beta-Si₃N₄, -1% [11̄00] uniaxial strain
functional: GFN1-xTB (tight binding)
me*: 1.26 m₀
observed: Si3N4 (amorphous): electron mass 0.5 m_e (film, approximate value)

MoFe₂Al [Fm3̄m]
functional: DFT (PBE)
remark: not the ground state
ΔHf: -0.18 eV atom⁻¹

EuIr₂Ga₂ [P4/nmm]
functional: PBE+U
ΔHf: -0.57 eV atom⁻¹

Fe₂Bi₂Pb₄O₁₃ [Imm2]
functional: PBE+U
a: 7.388 Å
length of lattice vector b: 7.744 Å
cell length c: 10.89 Å

InGaO3 [R-3], -2.4% biaxial strain in the (0001) plane
functional: HSE06@PBE
calculated minimum direct band gap: 3.597 eV
observed: unstrained InGaO3 (β-Ga2O3 type, C2/m): band gap 3.3 eV (approximate)

ZnO [P42/mnm], -2.25% uniaxial strain along [100]
functional: PET-OMat-S (machine-learned potential)
remark: without LO-TO splitting
highest Γ-point phonon frequency: 553 1/cm
observed: unstrained ZnO (P63mc): highest zone-centre phonon 551.7 cm⁻¹ (single crystal, 10 K, inelastic neutron scattering)

antiperovskite Sc3InC [Pm-3m]
functional: DFT (PBEsol)
ΔHf: -0.73 eV atom⁻¹

ordered SrZr₀.₅Ti₀.₅O₃ [Pmm2]
functional: DFT (r2SCAN)
average volume per atom: 13.3 Å3/atom

Tl₃SbS₃ [R3m], +2.25% [112̄0] uniaxial strain
functional: DFT (PBEsol)
average volume per atom: 27.0 Å3/atom

rock-salt CsCl [Fm-3m]
functional: SCAN
average volume per atom: 42.0 Å3/atom
observed: volume 43.24 Å³/atom (diffraction)

Y₂O₃ [P4̄2₁c], (110) plane strained biaxially by +1.6%
functional: CHGNet 0.3.0 (machine-learned potential)
average volume per atom: 18.9 Å3/atom
observed: unstrained Y2O3 (Ia-3): volume 14.90 Å³/atom (295 K, diffraction)

ordered In₀.₅Ga₀.₅Se [Pmn2₁]
functional: rSCAN
calculated minimum direct band gap: 1.534 eV

TaNbN2 [P-6m2], +2% biaxial strain in the (0001) plane, other dimensions held
functional: DFT (PBE)
DOS within ~0.2 eV of EF: 0.211 states/eV per atom
average electron speed at the Fermi level: 4.365 10⁵ m/s
strain-induced change in total energy: 20.27 meV atom⁻¹
direction-averaged in-plane stress σip (positive for tension): 15.00 GPa

ordered Cd₀.₅Hg₀.₅BeTe₂ [P3m1]
functional: DFT (PBE)
me*: 0.10 m₀

Fe₃Ni₄ [C2/m]
functional: WC
net magnetic moment μ: 1.51 μB per atom

Pt, at p = 4 GPa
functional: PET-OMAD-S (machine-learned potential)
average volume per atom: 14.8 Å3/atom
observed: Pt (Fm-3m) at ambient pressure: volume 15.08 Å³/atom (diffraction)